Calculated properties

scheelite-type barium tungsten oxide by r²SCAN => ΔHf -2.9 eV per atom [measured: formation enthalpy = -407.7 kcal/mol (298 K)]
η-TiNi3 (space group P63/mmc, No. 194) by GGA-PBE => ΔHf -0.5 eV per atom [measured: formation enthalpy = -168.8 kJ/mol, or -0.4374 eV/atom (298 K, direct synthesis calorimetry)]
NaInTe2 (space group I4/mcm, No. 140) by BEEF-vdW => ΔHf -0.6 eV per atom
zircon-type LuVO4 (space group I41/amd) by BEEF-vdW => ΔHf -3.0 eV per atom